We ran PBEsol+D3(BJ) on gray As (R-3m) (+2.4% biaxial strain in the (0001) plane, other dimensions held) and found that its frequency of the lowest Γ-point optical mode (negative values denote imaginary frequencies) is 139.7 cm^-1.
When Cs2ZrClBr5 (I4mm, No. 107) is calculated with PET-MAD-S 1.6 (machine-learned potential), the frequency of the lowest Γ-point optical mode (negative values denote imaginary frequencies) is 24.11 cm^-1.
When BePb3S4 (I-42m, No. 121) is calculated with PET-OMat-S (machine-learned potential), the frequency of the lowest Γ-point optical mode (negative values denote imaginary frequencies) is -25.08 cm^-1.
We ran GGA-PBEsol on Ta4Nb5 (I4/mmm, No. 139) and found that its frequency of the lowest Γ-point optical mode (negative values denote imaginary frequencies) is 93.39 cm^-1.
When chromium monocarbide (Fm-3m, No. 225) (-3% biaxial strain in (001), no Poisson relaxation) is calculated with MACE-MPA-0 (machine-learned potential), the frequency of the lowest Γ-point optical mode (negative values denote imaginary frequencies) is 271.0 cm^-1.
We ran PET-OMAD-S (machine-learned potential) on K2InSbI6 (R3) and found that its frequency of the lowest Γ-point optical mode (negative values denote imaginary frequencies) is 17.66 cm^-1.
We ran PET-OMat-S (machine-learned potential) on HfNbN (P4/nmm) and found that its frequency of the lowest Γ-point optical mode (negative values denote imaginary frequencies) is 117.1 cm^-1.
We ran PET-OMAD-S (machine-learned potential) on Ca5PdAu4 (P4/mmm, No. 123) and found that its frequency of the lowest Γ-point optical mode (negative values denote imaginary frequencies) is 32.46 cm^-1.
We ran EAM (force field) on Pt2Pd5 (C2/m, No. 12) and found that its frequency of the lowest Γ-point optical mode (negative values denote imaginary frequencies) is 90.05 cm^-1.
We ran r2SCAN meta-GGA on LaScO (P4/nmm, No. 129) and found that its frequency of the lowest Γ-point optical mode (negative values denote imaginary frequencies) is 46.70 cm^-1.
We ran GGA-PBEsol on Ta2Ag9Ni (P4/mmm) and found that its frequency of the lowest Γ-point optical mode (negative values denote imaginary frequencies) is 45.13 cm^-1.
We ran SevenNet-0 (machine-learned potential) on CuAgHgSnTe4 (I-4, No. 82) and found that its frequency of the lowest Γ-point optical mode (negative values denote imaginary frequencies) is 32.03 cm^-1.
We ran GGA-PBEsol on Sn3ZrO (Pm-3m) and found that its frequency of the lowest Γ-point optical mode (negative values denote imaginary frequencies) is 85.07 cm^-1.
We ran HSE06 hybrid DFT on La2AgSi (Fm-3m, No. 225) and found that its frequency of the lowest Γ-point optical mode (negative values denote imaginary frequencies) is 75.84 cm^-1.
When In4GaP5 (I-4) is calculated with SevenNet-l3i5+D3(BJ) (machine-learned potential), the frequency of the lowest Γ-point optical mode (negative values denote imaginary frequencies) is 79.11 cm^-1.
We ran SevenNet-l3i5 (machine-learned potential) on Sc3RhRu2Ge3 (Amm2, No. 38) and found that its frequency of the lowest Γ-point optical mode (negative values denote imaginary frequencies) is 57.59 cm^-1.
We ran rVV10 on C2H3AuClN (P21/m, No. 11) (at p = 1 GPa) and found that its frequency of the lowest Γ-point optical mode (negative values denote imaginary frequencies) is 26.68 cm^-1.
We ran MACE-MPA-0 (machine-learned potential) on Au3GaSbBi (P21/m, No. 11) and found that its frequency of the lowest Γ-point optical mode (negative values denote imaginary frequencies) is 20.90 cm^-1.
When HfSnSe4 (P-3m1, No. 164) is calculated with rev-vdW-DF2, the frequency of the lowest Γ-point optical mode (negative values denote imaginary frequencies) is 23.26 cm^-1.
When MnPt4Zn (P4/mmm, No. 123) is calculated with HSE06 hybrid DFT (remark: not the ground state), the frequency of the lowest Γ-point optical mode (negative values denote imaginary frequencies) is 51.89 cm^-1.
We ran MACE-MPA-0 (machine-learned potential) on Ga2B3NSb4 (R3m, No. 160) and found that its frequency of the lowest Γ-point optical mode (negative values denote imaginary frequencies) is -185.7 cm^-1.
When Pb6S2SeTe3 (Pmmm, No. 47) is calculated with GGA-PBEsol, the frequency of the lowest Γ-point optical mode (negative values denote imaginary frequencies) is -65.81 cm^-1.
We ran r2SCAN meta-GGA on vacancy-ordered double perovskite rubidium chloroplatinate ((001)-plane biaxial strain: -0.5%) and found that its frequency of the lowest Γ-point optical mode (negative values denote imaginary frequencies) is 49.03 cm^-1, its relative permittivity εr (electronic contribution, averaged over directions) is 3.123, its direction-averaged n(0) is 1.767 and its Δn (ne − no) is 0.000. When unstrained Rb2PtCl6 (Fm-3m) is measured, the refractive index is 1.817 (powder, at 589 nm, grain immersion in white light).
When Ba3LaTa4Ir4 (I4mm, No. 107) is calculated with PET-MAD-S 1.6 (machine-learned potential), the frequency of the lowest Γ-point optical mode (negative values denote imaginary frequencies) is 43.77 cm^-1.
We ran MACE-MPA-0 (machine-learned potential) on Rb2KCu3As2 (R-3m, No. 166) and found that its frequency of the lowest Γ-point optical mode (negative values denote imaginary frequencies) is 35.03 cm^-1.
When ZrSc5Ru8In2 (P2/m, No. 10) is calculated with GGA-PBEsol, the frequency of the lowest Γ-point optical mode (negative values denote imaginary frequencies) is 91.88 cm^-1.
When NbWMo6 (P4/mmm, No. 123) is calculated with PET-OMat-S (machine-learned potential), the frequency of the lowest Γ-point optical mode (negative values denote imaginary frequencies) is 130.4 cm^-1.
We ran GGA-PBEsol on ScTa2Sn4 (I4/mmm, No. 139) and found that its frequency of the lowest Γ-point optical mode (negative values denote imaginary frequencies) is -30.26 cm^-1.
We ran GGA-PBEsol on NbMo2Mn6Si3 (C2/m) and found that its frequency of the lowest Γ-point optical mode (negative values denote imaginary frequencies) is 145.8 cm^-1.
When TiCu2Zn (P4/mmm, No. 123) is calculated with HSE06 hybrid DFT, the frequency of the lowest Γ-point optical mode (negative values denote imaginary frequencies) is 134.9 cm^-1.
We ran r2SCAN meta-GGA on Ti3Pt (Pm-3m, No. 221) and found that its frequency of the lowest Γ-point optical mode (negative values denote imaginary frequencies) is 102.1 cm^-1.
We ran PET-OMat-S (machine-learned potential) on CsSrH3 (Pm-3m, No. 221) (+2% uniaxial deformation along [001], cell otherwise fixed) and found that its frequency of the lowest Γ-point optical mode (negative values denote imaginary frequencies) is 53.70 cm^-1.